Simulation summary

At the r2SCAN+rVV10 level, Ta$_{2}$UOS$_{6}$Cl$_{6}$ (P$\bar{1}$, triclinic) shows an elastic modulus c$_{24}$ of 0.3 GPa, an elastic modulus c$_{25}$ of -0.5 GPa, an elastic modulus c$_{26}$ of 3.6 GPa, an elastic modulus c$_{34}$ of -5.0 GPa, an elastic modulus c$_{35}$ of 0.0 GPa and an elastic modulus c$_{36}$ of 1.4 GPa. According to r2SCAN+U, Np$_{2}$TlCl$_{7}$ (C2/m, monoclinic) has an electron occupation of the 3p subshell per chlorine atom of 5.4 and a chlorine 3p band centre (filled states only, valence band top at zero) of -3.13 eV. At the r2SCAN level, Ga$_{4}$ZnAg$_{3}$La$_{2}$ (P$\bar{4}$m2, tetragonal) shows a magnitude of C$_{Q}$(Zn) of 6.96 MHz and a max. NQR freq. (Zn) of 2.09 MHz. According to r2SCAN+U, LiFeP3O9 (P212121) has an energy separation to the next valence band of the same spin of 0.00 eV and an E$_{VBM}$ − E$_{VBM}$(opposite spin) of 1.65 eV. At the r2SCAN+U shifted to the HSE06 gap level, IrFeSrO$_{6}$ (P312, trigonal) shows a static index of refraction (electronic only) of 2.64, an optical permittivity ε$_{opt}$ of 6.99, a n at 589 nm of 3.20, a long-wavelength birefringence of 0.565, a refractive-index anisotropy at 589 nm of 1.205 and an energy at which direct absorption first reaches 1 per micrometre of 1.84 eV. At the r2SCAN level, CaAsN (P21/m) shows a V/N of 18.4 Å3/atom. According to r2SCAN, Pb8Te (I4/mmm) has an unscreened Drude plasma frequency ħω_p of 6.27 eV, a minimum principal-axis bare plasma energy ħω_p,min of 6.20 eV, a lowest plasmon frequency of 13.07 eV, a localised surface plasmon Q factor (−ε$_{1}$/ε$_{2}$) for 633 nm light of 0.59, an α$_{s}$ (opaque sample) of 24 % and a visible transmittance T$_{vis}$ at a film thickness of 10 nm of 16 %. According to r2SCAN, In$_{3}$Zn$_{2}$Ba$_{3}$ (Cmcm, orthorhombic) has a V/N of 32.6 Å3/atom. According to r2SCAN+rVV10 shifted to the HSE06 gap, AcLaK$_{2}$S$_{4}$ (P2/m, monoclinic) has an energy at which direct absorption first reaches 1 per micrometre of 3.76 eV, a calculated offset of the absorption onset above the band gap of 0.18 eV, an energy at which direct absorption first reaches 10 per micrometre of 3.92 eV, a linear absorption coefficient (direct transitions, 589 nm) of 0.00 per μm and a maximum theoretical PV efficiency for a 0.5-micrometer-thick absorber (direct absorption only) of 0.4 %. At the r2SCAN+rVV10 level, Os$_{2}$MnO$_{8}$ (P$\bar{1}$, triclinic) shows an electron DOS mass m$_{de}$ of 3.5 m_0, an electron effective density of states (Nc) at 300 K of 1.6e+20 cm^-3, an energy difference from the first conduction band to the next with the same spin of 0.20 eV, a hole effective mass m$_{p}$* of 0.75 m_0, a density-of-states mass m$_{d}$* for holes of 1.1 m_0 and a 300 K effective density of valence-band states N$_{V}$ of 2.7e+19 cm^-3. At the r2SCAN level, BiInSnO6 (P42nm) shows an elastic modulus c$_{11}$ of 207 GPa, an elastic modulus c$_{12}$ of 149 GPa, an elastic modulus c$_{13}$ of 134 GPa, an elastic modulus c$_{33}$ of 362 GPa, an elastic modulus c$_{44}$ of 74.7 GPa and an elastic modulus c$_{66}$ of 173 GPa. At the r2SCAN+rVV10 shifted to the HSE06 gap level, C$_{10}$H$_{8}$B$_{2}$N$_{4}$F$_{4}$ (C2/m, monoclinic) shows an index of refraction for b-polarized light (589 nm) of 1.61, an index of refraction along c at a wavelength of 589 nm of 1.87 and a refractive index along a* (λ = 589 nm) of 3.33. According to r2SCAN, Nb$_{4}$GeC$_{2}$ (Cmcm, orthorhombic) has a heat of formation of -0.61 eV per atom. According to r2SCAN+rVV10, ScCrTe4 (Imma) has a calculated band gap of 0.00 eV. According to r2SCAN, Au$_{3}$PdZr$_{2}$ (P4mm, tetragonal) has an elastic modulus c$_{11}$ of 198 GPa, an elastic modulus c$_{12}$ of 160 GPa, an elastic modulus c$_{13}$ of 117 GPa, an elastic modulus c$_{33}$ of 305 GPa, an elastic modulus c$_{44}$ of 63.3 GPa and an elastic modulus c$_{66}$ of 107 GPa. According to r2SCAN, B3 ZnO has a pressure derivative of the band gap of 9.5 meV/GPa, a calculated V(dE_g/dV) of -1.43 eV, a calculated hydrostatic deformation potential of the lowest direct gap (dE/d ln V) of -1.43 eV and a bulk modulus B of 150 GPa. Experimentally, ZnO (hexagonal, P63mc) has a bulk modulus of 143 GPa (polycrystal, 293 K). Experimentally, ZnO (wurtzite, P63mc) has a pressure slope of the gap of 24.7 meV/GPa (6 K, A valence band). According to r2SCAN+rVV10, LaSn2Te4 (Cmcm) has a heat of formation of -0.77 eV per atom. According to r2SCAN, RuAlBiO$_{6}$ (P4$_{2}$nm, tetragonal) has a NN Al–O separation of 1.90 Å, a NN Ru–O separation of 1.96 Å and a NN Bi–O separation of 2.11 Å. At the r2SCAN level, Y6C2S (C2/m) shows a NN Y–C separation of 2.45 Å and a NN Y–S separation of 2.70 Å. According to r2SCAN, Mg$_{3}$Ce (Fm$\bar{3}$m, cubic) has a maximum integrated spin magnetization within an atomic sphere of 1.13 μB. When it is measured, the ordered moment is 0.59 μB (for Ce, with a Néel temperature of 4 K, at 2 K, by neutron diffraction). According to r2SCAN, K2ZrGe2O6 (C2/m) has an electron DOS mass m$_{de}$ of 0.68 m_0, an electron effective density of states (Nc) at 300 K of 1.4e+19 cm^-3, an energy offset of the second conduction band from the first of 0.43 eV, a hole effective mass m$_{p}$* of 0.93 m_0, a density-of-states mass m$_{d}$* for holes of 1.1 m_0 and a 300 K effective density of valence-band states N$_{V}$ of 3e+19 cm^-3. At the r2SCAN level, Sn$_{5}$Nb$_{6}$Sc (R$\bar{3}$m, rhombohedral) shows a density of states at the Fermi level with spin-orbit coupling of 0.36 per eV per atom. At the r2SCAN shifted to the HSE06 gap with spin–orbit coupling level, SnBiF$_{7}$ (P2$_{1}$/c, monoclinic) shows a static index of refraction (electronic only) of 1.61, an optical permittivity ε$_{opt}$ of 2.59, a n at 589 nm of 1.63, a long-wavelength birefringence of 0.017, a refractive-index anisotropy at 589 nm of 0.020 and an Abbe value of 36. At the r2SCAN level, Sr6Ca2Mg (P42/mnm) shows a NN Sr–Mg separation of 3.76 Å and a NN Sr–Ca separation of 3.92 Å. At the r2SCAN level, MnVTi (Amm2, orthorhombic) shows a mean Bader basin volume V$_{Bader}$ of Ti of 11.5 Å^3, a mean Bader basin volume V$_{Bader}$ of V of 14.7 Å^3 and a mean Bader basin volume V$_{Bader}$ of Mn of 16.4 Å^3. According to r2SCAN, GaMgSm (P$\bar{6}$2m, hexagonal) has an interband imaginary permittivity ε″ at 0.5 eV of 22, an interband imaginary permittivity ε″ at 0.75 eV of 38, an interband imaginary permittivity ε″ at 1 eV of 44, an interband imaginary permittivity ε″ at 1.25 eV of 41, an interband imaginary permittivity ε″ at 1.5 eV of 31 and an interband imaginary permittivity ε″ at 2 eV of 27. At the r2SCAN shifted to the HSE06 gap level, VMn$_{2}$Tl$_{2}$Se$_{4}$ (C2/m, monoclinic) shows a calculated offset of the absorption onset above the band gap of 0.56 eV, an energy at which direct absorption first reaches 10 per micrometre of 2.72 eV, a linear absorption coefficient (direct transitions, 589 nm) of 0.00 per μm and a maximum theoretical PV efficiency for a 0.5-micrometer-thick absorber (direct absorption only) of 11.8 %. According to r2SCAN, RuPuSrO$_{6}$ (P$\bar{3}$1c, trigonal) has a heat of formation of -2.37 eV per atom. According to r2SCAN, Y4CuGa (C2/c) has a plasma frequency of 2.00 eV, a √⟨v_F²⟩ of 2.36 ×10⁵ m/s, a ρ$_{0λ}$ product of 31.6 ×10⁻¹⁶ Ω m², a lowest Drude plasma frequency of 1.40 eV, a Drude plasma energy (maximum over directions) of 2.84 eV and a product of resistivity and electron mean free path along the most favourable axis of 16.8 ×10⁻¹⁶ Ω m². According to r2SCAN, Ga₈CoSm₂ (P4/mmm) has a mean Bader basin volume V$_{Bader}$ of Sm of 17.8 Å^3, a mean Bader basin volume V$_{Bader}$ of Co of 14.2 Å^3 and a mean Bader basin volume V$_{Bader}$ of Ga of 18.9 Å^3. At the r2SCAN level, CaAsF$_{5}$ (P2$_{1}$/c, monoclinic) shows a NN As–F separation of 1.76 Å and a NN Ca–F separation of 2.19 Å. At the r2SCAN shifted to the HSE06 gap level, IrSbP (P2$_{1}$/c, monoclinic) shows a calculated offset of the absorption onset above the band gap of 0.16 eV, an energy at which direct absorption first reaches 10 per micrometre of 1.98 eV, a linear absorption coefficient (direct transitions, 589 nm) of 20 per μm and a maximum theoretical PV efficiency for a 0.5-micrometer-thick absorber (direct absorption only) of 27.6 %.